DFT results

- monoclinic Al13Fe4: AM05 net magnetic moment 0.00 μB per atom
- Cu3Au-type Rh3Hf: BEEF-vdW net magnetic moment 0.00 μB per atom
- hcp thulium (space group P63/mmc, hexagonal): r2SCAN0 (remark: 4f moments left out) net magnetic moment 0.70 μB per atom [lab value: saturation moment per atom = 7.14 μB (low-temperature saturation magnetization)]
- Heusler MnRu2Si (space group Fm-3m, cubic): optB88-vdW (remark: in its own antiferromagnetic order) net magnetic moment 0.00 μB per atom
- Mo3Mn2O8 (space group P63mc, hexagonal): PBE net magnetic moment 0.00 μB per atom
- alpha-MnS (space group Fm-3m): MS2 (remark: in its own antiferromagnetic order) net magnetic moment 0.00 μB per atom
- Mn2Sc Laves phase: PBE (remark: in its own antiferromagnetic order) net magnetic moment 0.00 μB per atom
- CrSb2 (space group Pnnm): r2SCANh (remark: in its own antiferromagnetic order) net magnetic moment 0.00 μB per atom [lab value: CrSb2 (I4/mcm): saturation moment per atom = 0.4 μB (saturation moment)]
- ilmenite ferrous titanate (space group R-3, rhombohedral): vdW-DF3-opt2 net magnetic moment 0.80 μB per atom
- C15 Co2Hf (space group Fd-3m, cubic): HSE06 (remark: in its own antiferromagnetic order) net magnetic moment 0.00 μB per atom
- cubic europium difluoride: revPBE net magnetic moment 2.33 μB per atom
- Fe2P-type Pd2Ge: B3LYP net magnetic moment 0.00 μB per atom
- alpha-manganese molybdate: r2SCANh (remark: in its own antiferromagnetic order) net magnetic moment 0.00 μB per atom
- ferrite (iron): PBE net magnetic moment 2.17 μB per atom [lab value: saturation moment per atom = 2.22 μB (bulk)]
- FeK2Ge3Se8 (space group P21, monoclinic): HSE06+D3 (remark: D3 may have made this false) net magnetic moment 0.00 μB per atom
- TiCo2Si (space group Fm-3m, cubic): r2SCAN+rVV10 net magnetic moment 0.50 μB per atom [lab value: saturation moment per atom = 0.49 μB (L2_1 Heusler, 5 K, SQUID magnetometry)]
- MnP-type iridium monosilicide (space group Pnma, orthorhombic): OFR2 net magnetic moment 0.00 μB per atom
- Sn2Co3S2 (space group R-3m, rhombohedral): PBE0 net magnetic moment 0.43 μB per atom [lab value: saturation moment per atom = 0.1314 μB (single crystal, magnetisation)]
- B2 GaRu (space group Pm-3m, cubic): rVV10 net magnetic moment 0.00 μB per atom
- UB2 (space group P6/mmm): revPBE+D3 net magnetic moment 0.00 μB per atom
- Heusler Ni2HfAl (space group Fm-3m): BLYP net magnetic moment 0.00 μB per atom
- Ni13Nd3B2 (space group P6/mmm, hexagonal): rev-vdW-DF2 (remark: 4f moments left out) net magnetic moment 0.06 μB per atom [lab value: Ni13Nd3B2 (phase not stated): saturation moment per atom = 0.381 μB (4.2 K, at 9 T)]
- red bronze Mo3KO9 (space group C2/m, monoclinic): BEEF-vdW net magnetic moment 0.00 μB per atom
- NaFeO2 (space group Pna21): r2SCAN+U (remark: in its own antiferromagnetic order) net magnetic moment 0.00 μB per atom [lab value: NaFeO2 (R-3m): saturation moment per atom = 1.25 μB (in a saturating field, pulsed-field magnetization to 25 T)]
- ferrous orthosilicate (Fe2SiO4) (space group Pnma, orthorhombic): r2SCAN+U (remark: in its own antiferromagnetic order) net magnetic moment 0.00 μB per atom
- manganese bismuth telluride (Bi2MnTe4) (space group R-3m, rhombohedral): PBE+D3 (remark: D3 may have made this false; in its own antiferromagnetic order) net magnetic moment 0.00 μB per atom
- IrSi3 (space group P63mc): LDA net magnetic moment 0.00 μB per atom
- A15 PbNb3: RPBE net magnetic moment 0.00 μB per atom
- barium manganese fluoride (BaMnF4) (space group Cmc21, orthorhombic): revPBE+D3 (remark: in its own antiferromagnetic order) net magnetic moment 0.00 μB per atom
- half-Heusler titanium cobalt antimonide (space group F-43m, cubic): r2SCANh net magnetic moment 0.00 μB per atom
- cubic Laves phase Ir2Gd: rVV10 net magnetic moment 2.34 μB per atom [lab value: saturation moment per atom = 2.28 μB (cubic Laves)]
- InTiNi2 (space group Fm-3m, cubic): PBE net magnetic moment 0.00 μB per atom